LDA predicts that trigonal ordered InCl₀.₂₅I₀.₇₅ (space group P3m1, No. 156) has an enthalpy of formation of -0.73 eV per atom. PBE gives α′-NaV₂O₅ (started as Pmn21) (remark: doubtful: it includes the strain energy of another functional's geometry) an enthalpy of formation of -2.34 eV per atom. rVV10 gives tetragonal magnesium iodide (MgI₂) (space group P4₂/nmc, No. 137) an electron effective mass m* of 0.26 m_0. r2SCAN+D3(BJ)-ATM predicts that 4H-gallium(II) selenide (+2.4% biaxial strain in the (0001) plane) (remark: without LO-TO splitting) has a top zone-centre optical mode of 300 cm^-1. As measured, unstrained GaSe (ε, P-6m2) has a highest zone-centre phonon of 308 cm⁻¹ (298 K, A1' mode, Raman). PBEsol gives CuAu-ordered In₀.₅Ga₀.₅P an electron effective mass m* of 0.08 m_0. In the lab, In0.5Ga0.5P (alloy, F-43m) shows an electron mass of 0.092 m_e (film, optically detected cyclotron resonance). PBE predicts that In2Ga2P3Sb (space group P1) (on the lattice of In2Ga2As3Sb) has an average nearest-neighbour interatomic distance of 2.564 Å and an avg. NN distance at the P site (4 neighbors) of 2.585 Å. PET-OMat-S (machine-learned potential) predicts that tetragonal Cs₃CuF₅ (space group P4/mbm, No. 127) has a mean atomic volume of 23.7 Å^3/atom. LDA predicts that rhombohedral lithium nitrate (LiNO₃) (space group R-3c, No. 167) has a calculated bandgap of 2.91 eV. r2SCAN gives orthorhombic ordered In₀.₂₅Al₀.₇₅Sb (space group Pmm2, No. 25) a mean atomic volume of 29.6 Å^3/atom. PBEsol gives HfTa5C6 (space group C2/m) a density of states within about 0.4 eV of the Fermi energy of 0.301 states/eV per atom. PBE gives V2MnCoSb2 (space group R3m) an arithmetic mean of the Voigt and Reuss shear moduli of 58.89 GPa, a Young's modulus (Voigt–Reuss–Hill average) of 156.8 GPa, a single-crystal elastic constant C11 of 226.9 GPa, a single-crystal elastic constant C12 of 114.7 GPa and a single-crystal elastic constant C13 of 119.8 GPa. rSCAN predicts that rhombohedral ScAl₂InO₆ (space group R3, No. 146) (remark: doubtful) has a harmonic average of the effective mass of holes over crystal directions of 4.197 m_0. WC gives rock-salt CrN (space group Fm-3m) (remark: not the ground state) a density of states within about 0.2 eV of the Fermi energy of 1.200 states/eV per atom, a Fermi velocity averaged over the Fermi surface of 2.414 10⁵ m/s, a spin polarisation in the vicinity of the Fermi level of 58.64 % and a largest local spin magnetic moment μ_spin of 1.815 μ_B. Experimentally, CrN (Fm-3m) has an ordered moment of 2.4 μB (for Cr, in the orthorhombic phase below the Néel point, by neutron diffraction). rSCAN predicts that rhombohedral PbHgS₂ (space group R-3m, No. 166) has a calculated bandgap of 0.31 eV. PET-OMat-S (machine-learned potential) gives rhombohedral Hf₃Sn₃N₈ (space group R3, No. 146) an enthalpy of formation of -0.62 eV per atom. PBE predicts that orthorhombic AuLiAl₄ (space group Cccm, No. 66) has a density of states within about 0.4 eV of the Fermi energy of 0.329 states/eV per atom.